Calculated properties

Ge2Si (Imm2, No. 44), external pressure of 2 GPa by HSE06 => calculated band gap 1.1 eV
GaInSc2N4 (P3m1, No. 156) by GW (G₀W₀@PBE) => calculated band gap 2.0 eV
tetragonal PbTiO3 (P4mm), +1% biaxial strain in the (001) plane by GW (G₀W₀@LDA) => calculated band gap 3.5 eV
InAlYN3 (P3m1, No. 156) by GW (G₀W₀@PBE) => calculated band gap 2.3 eV
Mg3PbS2Se2 (Cmm2, No. 35), in the CdMg3S2Se2 lattice by HSE06@PBE => calculated band gap 1.6 eV
h-boron nitride by PBE => calculated band gap 3.5 eV [measured: band gap = 5.9 eV (hexagonal)]
MoBi2N2O2 (P-6m2, No. 187), external pressure of 2.5 GPa by HSE06 => calculated band gap 0.0 eV
Cd4SSe2Te (P3m1, No. 156) by PBE0 => calculated band gap 1.6 eV
CrW7 (C2/m, No. 12) by PBE => calculated band gap 0.0 eV
Ga3GdO6 (Cm, No. 8), in the InGa3O6 lattice by rSCAN => calculated band gap 3.1 eV
GaFe3B (Pm-3m, No. 221), without spin polarization by PBEsol => calculated band gap 0.0 eV
ScTiN2 (P4/mmm), at 5 GPa by LDA => calculated band gap 0.0 eV
lithium cobalt oxide (P6_3mc, No. 186) by PBE+U => calculated band gap 2.6 eV
Bi3AsO7 (P-1, No. 2), (001) plane strained biaxially by +1% by LDA => calculated band gap 1.9 eV
PtHfSi (F-43m, No. 216) by GW (G₀W₀@PBE) => calculated band gap 1.7 eV
CrVS4 (P-6m2), -1.5% biaxial strain in the (0001) plane by r2SCAN+rVV10 => calculated band gap 0.0 eV
SrNb2C2 (P2/m) by TPSS => calculated band gap 0.0 eV
S (P3221), +1.5% biaxial strain in the (0001) plane by HSE06@PBE => calculated band gap 3.0 eV [measured: unstrained S (Fddd): band gap = 2.5 eV]
Mo4Te3 (R-3m, No. 166), (0001) plane strained biaxially by -0.8% by PBE => calculated band gap 0.0 eV
Au7Zn (P2/m), +1.5% uniaxial strain along [010] by TPSS => calculated band gap 0.0 eV
Mo2S2SeTe (P3m1, No. 156), (0001) plane strained biaxially by -3% by GW (G₀W₀@LDA) (remark: doubtful) => calculated band gap 1.0 eV
CaSnO3 (Amm2) by GW (G₀W₀@PBE) => calculated band gap 3.5 eV [measured: CaSnO3 (Pnma): band gap = 4.6 eV (powder, diffuse reflectance)]
bismuth antimonide (R3m, No. 160) by HSE06 => calculated band gap 0.2 eV
Nb3Se4 (P63/m), on the lattice of Nb3Te4 by vdW-DF => calculated band gap 0.0 eV [measured: unstrained Nb3Se4 (Nb3Te4 type, P63/m): band gap = 0 eV (a metal, no gap)]
LuGaO3 (Imm2, No. 44) by HSE06@PBE => calculated band gap 5.1 eV
simple cubic antimony, external pressure of 4.5 GPa by LDA => calculated band gap 0.0 eV [measured: Sb (amorphous) at ambient pressure: band gap = 0.1 eV]
fcc calcium (Fm-3m, No. 225) by PBE => calculated band gap 0.0 eV [measured: band gap = 0 eV (a metal, no gap)]
Mo2WZrN4 (P-3m1, No. 164), (11-20) plane strained biaxially by -1.5% by PBE => calculated band gap 0.0 eV
Ge2HfSnO6 (P4/mmm, No. 123) by PW91 => calculated band gap 1.5 eV
Pd3PtGe2Si2 (Pm, No. 6) by LDA => calculated band gap 0.0 eV
PbInSe (R-3m, No. 166), in the InPbTe lattice by rev-vdW-DF2 => calculated band gap 0.0 eV
Cd2MgS2Se (P3m1, No. 156) by HSE06@PBE => calculated band gap 1.9 eV